Compound & Symmetry & Case & Theory & Remark & Result & observed \\
\hline
pyrite-type gold diantimonide & - & (001) surface plane, d_slab = 6.8 Å & PBEsol & doubtful: the cells may differ in a second way, such as a distortion that only some of them made, so their differences needn't come from the stated change & near-Fermi-level density of states (DOS, window half-width ≈ 0.2 eV) 0.658 states/eV per atom & - \\
TlInBi2F8 & Cm & - & PBEsol & - & reciprocal of the direction-averaged inverse hole effective mass 1.522 m₀ & - \\
YIn3N4 & Pm-3m & neutral Y vacancy, 32-atom cell, from the pure elements & LDA & - & ΔEf 9.9 eV & - \\
Cd2Zn3O5 & R3m & Al-for-Zn substitution (Al_Zn) (site 1 of 3), substituted fraction x = 1/9 & PBE & - & calculated E_LUMO − E_HOMO 0.000 eV & - \\
PdNiAl3 & P3m1 & (11-20) surface, 4.1 Å film & LDA & - & near-Fermi-level density of states (DOS, window half-width ≈ 0.2 eV) 0.538 states/eV per atom & - \\
C49 titanium disilicide & - & - & PW91 & doubtful: it includes the strain energy of another functional's geometry & formation energy from the elements -0.5 eV/atom & TiSi2 (Fddd): formation enthalpy -170.9 kJ/mol (powder, high-temperature calorimetry) \\
Al8C3Si3 & Cm & - & PET-MAD-S 1.6 (machine-learned potential) & - & formation energy from the elements 0.1 eV/atom & - \\
PdNi2 & I4/mmm & - & MACE-MPA-0 (machine-learned potential) & - & lowest q = 0 optical phonon frequency ν_opt (minus sign if imaginary) 135.3 cm⁻¹ & - \\
SbVSe4 & P2/m & sheet, 2 layers & PBE+D3(BJ) & - & cleavage energy Ecl 0.5 J/m^2 & - \\
indium sulphide & Imm2 & - & r2SCAN+SOC & doubtful: it includes the strain energy of another functional's geometry & formation energy from the elements -0.7 eV/atom & In2S3 (SOL-A): formation enthalpy -85 kcal/mol (298 K) \\
NbTiO4 & I-4m2 & - & SevenNet-0 (machine-learned potential) & - & formation energy from the elements -2.8 eV/atom & - \\
4H-germanium & - & substitutional Si dopant (Si_Ge) (site 2 of 2), substituted fraction x = 1/32 & r2SCAN & - & unit-cell parameter a 3.999 Å; c-axis lattice parameter 13.11 Å; ⟨d⟩ from the doped site to its 4 NNs 2.421 Å; per-atom volume change ΔV/V0 -0.437 % & - \\